Computed values

MoZrCrRu [P4mm] by rev-vdW-DF2 → average DOS within approximately ±0.2 eV of the Fermi level 0.517 states/eV per atom, Fermi velocity averaged over the Fermi surface 3.171 10⁵ m/s
Sr₂Cu₂Al [Immm] by HSE12s → lowest Γ-point phonon frequency excluding acoustic modes (imaginary reported as negative) 90.04 cm⁻¹
AlBN2 [P3m1], +0.5% biaxial strain in the (0001) plane by LDA → V/N 8.0 Å^3/atom
ZrTiFe₄ [F-43m] by AM05 (remark: doubtful) → net spin moment 0.94 μB/atom
GeSi₄ [Imm2] by vdW-DF-cx → calculated band gap 0.43 eV [measured: Si0.8Ge0.2 (alloy, amorphous): optical gap 1.62 eV (film, hydrogenated (a-Si1-xGex:H), glow discharge)]
RbNa₂CuO₂ [I4mm] by HSE06+BSE → electron–hole binding energy of the lowest direct excitonic state 1.531 eV
GaAl₂B₂N₅ [Imm2] by GGA-PBEsol → bulk modulus K 250 GPa
Li₄OI₂ [I4/mmm] by r²SCAN → V/N 18.8 Å^3/atom
CoNiCuAl₂ [P3m1] by EAM (force field) → G_Hill 21.00 GPa, E_Hill 59.02 GPa, second-order elastic constant C11 131.5 GPa, second-order elastic constant C12 104.8 GPa, second-order elastic constant C13 71.46 GPa, second-order elastic constant C33 175.6 GPa
In₅AlAs₂Sb₄ [P3m1] by MACE-MPA-0 (machine-learned potential) → ΔHf -0.14 eV per atom
Mg₂Pt₆B [Fm-3m] by BEEF-vdW → ΔHf -0.65 eV per atom
Heusler Rh2CuSn [Fm-3m] by PET-OMat-S (machine-learned potential) → V/N 15.0 Å^3/atom [measured: volume 14.51 Å³/atom (diffraction)]